{"formula": "Be4Si2C5", "sg": "P-3m1", "xc": "anisotropic Eliashberg theory in r²SCAN", "Tc (anisotropic Eliashberg, r2SCAN) [K]": 9.9}
{"formula": "TlPbTa2O5F3", "sg": "P21/c", "xc": "DFT (r2SCAN)", "magnetic moment [μB per atom]": 0.00}
{"formula": "VB2AsO8", "sg": "P-4", "xc": "DFT (r2SCAN)", "atomic volume [Å³ per atom]": 12.2}
{"formula": "HZO", "sg": "P2/c", "xc": "DFT (r2SCAN)", "density [g/cc]": 7.47, "E_compound − E_competing phases [meV atom⁻¹]": 34, "E_coh [eV/atom]": 7.64}
{"formula": "ScTh2O2S3", "sg": "I4/mmm", "xc": "r²SCAN+rVV10", "density [g/cc]": 7.10, "E_compound − E_competing phases [meV atom⁻¹]": 81, "E_coh [eV/atom]": 6.96, "DOS(EF) [per eV per atom]": 0.33}
{"formula": "TlSn2PTe2", "sg": "P-3m1", "xc": "r²SCAN+rVV10", "magnetic moment [μB per atom]": 0.00}
{"formula": "Mg2TaN3", "sg": "Cmc21", "xc": "DFT (r2SCAN)", "density [g/cc]": 5.70, "E_compound − E_competing phases [meV atom⁻¹]": 53, "E_coh [eV/atom]": 5.56}
{"formula": "Ti3C2O2", "sg": "R-3m", "xc": "DFT (r2SCAN)", "ΔHf [eV/atom]": -1.88}
{"formula": "RuRh3In4", "sg": "Im-3m", "xc": "r²SCAN+rVV10", "atomic volume [Å³ per atom]": 16.2}
{"formula": "barium cuprate", "sg": "Cmcm", "xc": "r²SCAN+U with independent particles and r²SCAN+U's gap, at long wavelengths", "static birefringence Δn (IPA)": 0.813, "zero-frequency IPA refractive index n(0)": 2.36}
{"formula": "ZrPd2Pt", "sg": "P4/mmm", "xc": "DFT (r2SCAN)", "atomic volume [Å³ per atom]": 16.1}
{"formula": "9M-barium iridate", "xc": "DFT (r2SCAN)", "remark": "the magnetic order is undecided", "maximum local magnetic moment [μ_B]": 0.29, "magnetic polarization J [T]": 0.00, "abs(P(EF)) [%]": 0.00, "ferromagnetic stabilization energy relative to the lowest competing magnetic order [meV per magnetic atom]": -1, "lab value": "net moment = 0.006 μB/atom (a weak ferromagnet's, saturated only at 20 T, at 5 K)"}
{"formula": "TiV10RuSi4", "sg": "I-42m", "xc": "DFT (r2SCAN)", "remark": "the magnetic order is undecided", "magnetic moment [μB per atom]": 0.06}
{"formula": "K4Sr3Bi(CO3)4SF3", "sg": "Pmm2", "xc": "rev-vdW-DF2", "magnetic moment [μB per atom]": 0.00}
{"formula": "Ir3Bi2S2", "sg": "R-3m", "xc": "DFT-PBEsol", "electrical resistivity at 300 K [μΩ cm]": 30.5}
{"formula": "AlIrTeO6", "sg": "P42nm", "xc": "hybrid DFT (HSE06)", "ΔHf [eV/atom]": -1.50}
{"formula": "SrZnSbI", "sg": "P-3m1", "xc": "DFT (r2SCAN)", "density [g/cc]": 4.86, "E_compound − E_competing phases [meV atom⁻¹]": 13, "E_coh [eV/atom]": 2.87}
{"formula": "(10-11) Mg2IrSn surface", "sg": "P63/mmc", "xc": "DFT (r2SCAN)", "surface energy γ [J m⁻²]": 1.21}
{"formula": "Hg2ZnTe3", "sg": "I-4m2", "xc": "DFT (r2SCAN)", "atomic volume [Å³ per atom]": 33.0}
{"formula": "aluminum antimonide", "sg": "P42/mnm", "xc": "G0W0 with spin-orbit coupling", "computed E_gap [eV]": 1.38, "lab value": "AlSb (zincblende, F-43m): band gap = 1.58 eV (300 K)"}
{"formula": "ScInSe2", "sg": "R-3m", "case": "temperature: 600, bands: hse06, carriers: holes, doping: 19", "xc": "r²SCAN's bands fitted to HSE06's (with spin-orbit coupling)", "bandgap of the input band structure (HSE06 with SOC) [eV]": 0.45}
{"formula": "Ba2Ge4Te3Se7", "sg": "Cc", "xc": "r²SCAN+rVV10", "highest principal lattice thermal conductivity (LTC) at room temperature from an r2SCAN phonon BTE calculation [W/(m·K)]": 0.28}
{"formula": "BiNi2Te3", "sg": "P-3m1", "xc": "r²SCAN+rVV10", "magnetic moment [μB per atom]": 0.00}
{"formula": "K5Na2LiSi8", "sg": "Pbca", "xc": "DFT (r2SCAN)", "density [g/cc]": 1.71, "E_compound − E_competing phases [meV atom⁻¹]": 10, "E_coh [eV/atom]": 2.97}
{"formula": "Rb4SnO4", "sg": "P-43n", "xc": "DFT (r2SCAN)", "magnetic moment [μB per atom]": 0.00}
{"formula": "chalcopyrite zinc silicon phosphide", "xc": "HSE06 with spin-orbit coupling where it matters, averaged at 300 K", "average effective mass of holes with the HSE06 hybrid functional [m_0]": 0.48, "lab value": "hole mass = 0.4 m_e"}
{"formula": "NbTcN", "sg": "P4/nmm", "xc": "DFT (r2SCAN)", "computed E_gap [eV]": 0.00}
{"formula": "HfTa11C6", "sg": "P-3m1", "xc": "DFT (r2SCAN)", "magnetic moment [μB per atom]": 0.00}
{"formula": "chromium niobate", "sg": "I41md", "case": "temperature: 600", "xc": "Boltzmann equation in r²SCAN+U", "remark": "without scattering by spins", "mean phonon thermal conductivity κph at 600 K calculated using r2SCAN with a Hubbard U correction [W/(m·K)]": 4.90, "κ_lat along the lowest-conductivity axis (T = 600 K, BTE, r²SCAN+U) [W/(m·K)]": 4.63, "ratio of maximum to minimum directional lattice thermal conductivity at 600 K from the Boltzmann transport equation with r2SCAN+U": 1.16}
{"formula": "CaCoTi2O6", "sg": "R3", "xc": "r²SCAN+U, with HSE06's ε∞", "highest zone-centre phonon wavenumber with the longitudinal-optical (LO) correction [cm-1]": 810, "greatest of the three principal refractive indices": 2.27}
{"formula": "scandium dodecaboride", "sg": "Fm-3m", "xc": "DFT (r2SCAN)", "ΔHf [eV/atom]": -0.23}
{"formula": "CaGeTe2", "sg": "R-3m", "xc": "Boltzmann transport with scattering in proportion to the density of states (r²SCAN's bands fitted to HSE06's, with spin-orbit coupling)", "n-type Seebeck coefficient S (n = 10²¹ cm⁻³, T = 600 K, τ⁻¹ ∝ DOS) [μV/K]": -38, "Seebeck coefficient at 600 K and a hole concentration of 10²¹ cm⁻³ with a scattering rate proportional to the density of states [μV/K]": 71}